Calculated properties

1. Nb5Ga (Cmmm): OFR2 formation enthalpy -0.1 eV/atom
2. cubic NbFeF6 (No. 225), (001)-plane biaxial strain: +1%, cell clamped out of plane: DFT-r2SCAN near-E_F spin polarization -100 %
3. In5SnBi2SbTe (P1): MACE-MPA-0+D3(BJ) (machine-learned potential) cell volume per atom 36 Å3/atom
4. cubic In2CaSe4 (No. 227): DFT-PBEsol lowest optical phonon frequency at Γ (imaginary shown as negative) 38.88 1/cm, lattice thermal conductivity (κ_xx + κ_yy + κ_zz)/3 at room temperature 1.475 W/m-K, average lattice thermal conductivity of the isotopically pure crystal at room temperature 1.478 W/m-K
5. Bi2STeCl2 (P3m1), +2% uniaxial strain along [0001], other dimensions held: HSE06+D3 mean nearest-neighbour distance 2.873 Å, shortest S–neighbor distance in the first coordination shell 2.729 Å, largest S–ligand distance in the first coordination shell 2.729 Å
6. Cs2KRbCa4Sb4 (I4mm), -1.5% uniaxial strain along [100], other dimensions held: r2SCAN+D4 mean clamped-ion dielectric constant 5.509, mean long-wavelength refractive index 2.347
7. VMn2Cd (Cmmm): DFT-PBEsol (remark: doubtful) density of electronic states g(E) within roughly 0.4 eV on either side of the Fermi level 0.719 states/eV per atom, near-E_F spin polarization -26.29 %, max. Γ phonon freq. (computed cell) 286.1 1/cm, highest spin magnetic moment among all atomic sites 2.117 μ_B
8. orthorhombic ordered RbVBr0.5Cl2.5 (No. 38): DFT (LDA) (remark: not the ground state; doubtful) highest spin magnetic moment among all atomic sites 2.021 μ_B
9. rhombohedral CaMnSe2 (No. 166): DFT (LDA) (remark: not the ground state) net spin moment 1.2 μB/atom
10. NiPdAg2O4 (P2/m), +2% biaxial strain in the (001) plane: DFT-PBEsol (remark: without LO-TO splitting) highest optical phonon frequency at Γ 617 1/cm
11. Cu3As (Pm-3m): DFT (LDA) lowest optical phonon frequency at Γ (imaginary shown as negative) -111.5 1/cm
12. wurtzite cadmium(II) sulfide: Stillinger-Weber (force field) cell volume per atom 25 Å3/atom [observed: volume 25.12 Å³/atom (diffraction)]